Calculated properties

crystal  space group  system  expt.  method  net moment [μB per atom]
hexagonal FeGaO3  P6_3/mmc  parallel spins  FeGaO3 (orthorhombic Pc2_1n, Pna21): saturation moment per atom = 0.09 μB (ceramic, 5 K, vibrating sample magnetometry)  hybrid DFT (HSE06)  1.00
rhombohedral MnTiF6  R-3  -  -  hybrid DFT (HSE06)  0.62
orthorhombic FeNi  Pmma  at the lattice parameters of FePd  unstrained Fe0.5Ni0.5 (alloy, Fm-3m): saturation moment per atom = 1.65 μB (magnetisation)  DFT (LDA)  1.68
rhombohedral KSmSe2  R-3m  ε_[11-20] = +1%, uniaxial  -  DFT (r2SCAN)  1.25
monoclinic Pt10NiPd  P2/m  -  -  hybrid DFT (HSE06)  0.34
tetragonal TaNbMn2Ni4  P4/mmm  ε_[001] = -0.5%, uniaxial  -  DFT-PBEsol  0.57
hexagonal TmAuGe  P6_3mc  -  -  hybrid DFT (HSE06)  0.66
rhombohedral IrCo4Ni2  R3m  -  -  DFT (r2SCAN)  1.32
VSTe  I212121  -  -  hybrid DFT (HSE06)  0.33
trigonal FePbTeO6  P312  -  -  DFT (LDA)  0.22
Co4Cu5Ni  P2/m  -  -  DFT-PBEsol  0.69
tetragonal FeGaO4  I4_1md  biaxially strained by +0.8% in the (001) plane  -  HSE12s  0.00
rhombohedral Sc2Ru3Co  R-3m  ε_[0001] = +1%, uniaxial  -  DFT (r2SCAN)  0.15
cubic TaCo2  Fd-3m  under 12 GPa  -  WC  0.14
Lu3TiO  P4/mmm  on the lattice of Gd3TiO  -  hybrid DFT (HSE06)  0.63
tetragonal FeRh2Al  P4/mmm  -  -  PBEsol+SOC  1.04